r2SCAN meta-GGA predicts that KTaSe2 (P63/mmc) has an elastic constant C13 of 32.31 GPa, an elastic constant C33 of 136.2 GPa, an elastic constant C44 of 40.79 GPa, a Poisson's ratio (Hill average) of 0.233, a longitudinal speed of sound in a polycrystal of 4.248 km/s and a transverse speed of sound in a polycrystal of 2.508 km/s.
r2SCAN+D3(BJ) gives In2Sc2SeS5 (Cm) a hole mass (harmonic mean over directions) of 0.654 m_e.
r2SCAN meta-GGA predicts that Ti2NbHfSi4 (Pmmm) has a volume of 15.5 Å³ per atom.
rev-vdW-DF2 gives Bi4As2Se3 (P-3m1) (-1.5% [1-100] uniaxial strain) a volume of 28.0 Å³ per atom.
Measurements on C8H4N2S2 (P21/c) find a volume of 11.69 Å³/atom (153 K, diffraction). rVV10 predicts that C8H4N2S2 (P21/c) has a volume of 11.5 Å³ per atom.
r2SCAN meta-GGA predicts that Na2BaSrB2O6 (C2/m) (C2/m order with 60% unlike pairs) has a volume of 12.8 Å³ per atom.
Stillinger-Weber (force field) predicts that Cd3S2Te (Cm) (ε_biax = +1.5% in the (001) plane) has a volume of 28.2 Å³ per atom.
r2SCAN meta-GGA predicts that MnAu3Mg (P21/m) has a density of 13.05 g/cm³, a mean distance to the nearest neighbour of 2.762 Å, a lattice constant a of 4.812 Å, a lattice constant b of 4.783 Å, a lattice constant c of 7.787 Å and a β of the conventional cell of 108.0 °.